Q: What does PET-OMat-S (machine-learned potential) give for white tin (tin) (-3% [110] uniaxial strain)?
A: The volume is 28.2 Å³/atom.
When unstrained Sn (I41/amd) is measured, the volume is 27.06 Å³/atom (298 K, diffraction).

Q: What does HSE give for tin telluride (Sn5Te) [C2/m, #12]?
A: The density of states within about 0.2 eV of the Fermi level is 0.458 states/eV per atom.

Task: estimate the GGA-PBEsol result for ordered CdS0.75Se0.25 [I4/mmm, #139].
Answer: volume 20.3 Å³/atom

Q: What does r²SCAN give for tin carbide (Sn7C) [Pm, #6] (sheared by +1.8% between the [001] and [010] axes) (remark: without LO-TO splitting)?
A: The highest zone-center phonon frequency is 523 cm-1.

Q: What does HSE06+D3(BJ) give for ZrSHCl [R3m, #160] (+1.2% [1-100] uniaxial strain)?
A: The computed smallest direct gap is 3.084 eV, the energy relative to the unstrained cell is 1.261 meV/atom and the uniaxial stress, positive in tension is 2.084 GPa.

Q: What does GGA-PBEsol give for Al2AsSbO8 [Cmmm]?
A: The transverse speed of sound in a polycrystal is 4.976 km/s and the elastic Debye temperature is 771.6 K.

Task: estimate the TM result for ordered Ba0.5Ca0.5Mg [C2/m, #12].
Answer: density of states within about 0.4 eV of the Fermi level 0.909 states/eV per atom

Task: estimate the r²SCAN result for Li2TlPO4 [I-42m] (-1.5% uniaxial strain along [100], other dimensions held) (remark: without LO-TO splitting).
Answer: highest zone-center phonon frequency 991 cm-1

Task: estimate the r²SCAN result for MgMn3Se3Te [P3m1] (remark: not the ground state).
Answer: lowest optical phonon at the zone centre (negative if imaginary) 31.98 cm⁻¹

Q: What does r²SCAN give for tantalum cobalt boride (TaCo2B2) [I4/mmm, #139]?
A: The lowest optical phonon at the zone centre (negative if imaginary) is 156.7 cm⁻¹.

Q: What does GGA-PBEsol give for indium tin antimonide (InSnSb2) [Cmmm, #65] (in the AuSnSb2 lattice)?
A: The computed band gap is 0.00 eV.

Q: What does GGA-PBEsol give for Hf2ZrTi3Nb3Ga3 [Cmm2, #35]?
A: The volume is 17.4 Å³/atom.

Q: What does r2SCAN+D3(BJ) give for InAlGa2AsSb3 [Pm, #6]?
A: The volume is 28.5 Å³/atom.

Task: estimate the r2SCAN-L result for Si3CGe2 [I-4m2].
Answer: volume 17.2 Å³/atom

Q: What does GW (G₀W₀@r2SCAN) give for beryllium cadmium zinc selenide (Be3Cd2Zn2Se7) [R3m, #160]?
A: The computed smallest direct gap is 2.382 eV.

Q: What does r2SCAN+SOC give for MgHg7SSe7 [P3m1, #156]?
A: The volume is 28.4 Å³/atom.

Task: estimate the r²SCAN result for Li2MgSnSe2Te2 [C2, #5].
Answer: lowest optical phonon at the zone centre (negative if imaginary) 56.06 cm⁻¹, mean electronic relative permittivity 5.617 and long-wavelength refractive index (mean over directions) 2.370

Q: What does AM05 give for RhGaS [Pmn21] (+1% uniaxial strain along [010])?
A: The volume is 15.9 Å³/atom.

Q: What does GGA-PBEsol give for CsPbO6I [P312, #149] (remark: without LO-TO splitting)?
A: The highest zone-center phonon frequency is 649 cm-1.

Task: estimate the HSEsol result for Mo2GaC MAX phase.
Answer: lowest optical phonon at the zone centre (negative if imaginary) 83.76 cm⁻¹

Q: What does HSE give for ordered Ba0.75Ca0.25S [P4/mmm, #123] (in the Ba3CaSe4 lattice)?
A: The computed band gap is 3.23 eV.

Task: estimate the PET-OMat-S (machine-learned potential) result for scandium aluminum nitride (ScAl5N6) [P-4m2, #115].
Answer: elastic constant C44 109.5 GPa, Poisson's ratio (Hill average) 0.273, longitudinal speed of sound in a polycrystal 9.712 km/s, transverse speed of sound in a polycrystal 5.427 km/s and elastic Debye temperature 802.1 K

Task: estimate the r2SCAN+SOC result for W4Nb [P-1].
Answer: volume 16.3 Å³/atom

Q: What does LDA (VWN) give for cobalt hafnium silicide (Co2HfSi2) [I4/mmm, #139] (sheared by +3.6% between the [100] and [001] axes)?
A: The density of states within about 0.2 eV of the Fermi level is 0.524 states/eV per atom.

Q: What does GGA-PBEsol give for GaAl3AsSb3 [P3m1, #156]?
A: The formation energy is -0.14 eV/atom.

Q: What does GGA-PBEsol give for In4Ga2AlAsSb6 [Cm, #8]?
A: The shear modulus (Hill average) is 24.76 GPa, the Young's modulus (Hill average) is 63.35 GPa, the highest zone-centre vibration of the computed cell is 303.2 cm⁻¹, the energy of mixing from Ga6AlAsSb6 and In6AlAsSb6 in the Imm2 structure is 5.413 meV/atom, the Poisson's ratio (Hill average) is 0.279 and the Vickers hardness (empirical estimate) is 3.739 GPa.

Q: What does r²SCAN give for indium gallium aluminum nitride (InGaAl2N4) [P-42m, #111] ((110) in-plane biaxial strain of +1.6%)?
A: The lowest optical phonon at the zone centre (negative if imaginary) is 161.3 cm⁻¹, the mean lattice thermal conductivity at 300 K is 79.36 W/(m K), the lattice thermal conductivity across the c axis at 300 K is 86.02 W/(m K), the lattice thermal conductivity along the c axis at 300 K is 66.03 W/(m K) and the mean lattice thermal conductivity at 300 K with a single isotope of each element is 80.77 W/(m K).

Task: estimate the PBEsol+D3(BJ) result for CsCdGaCl6 [P312].
Answer: computed smallest direct gap 3.606 eV

Task: estimate the r²SCAN result for B3Al2N3P2 [R3m, #160].
Answer: formation energy -0.44 eV/atom

Q: What does rVV10 give for ScZrSnC [P63mc]?
A: The formation energy is -0.76 eV/atom.

Q: What does LDA+SOC give for barium palladium antimonide (BaPd2Sb) [R-3m, #166]?
A: The density of states within about 0.2 eV of the Fermi level is 0.541 states/eV per atom and the mean Fermi velocity is 5.041 10⁵ m/s.

Q: What does r2SCAN-L give for intermetallic ZnNbCu4 [F-43m, #216]?
A: The formation energy is 0.10 eV/atom.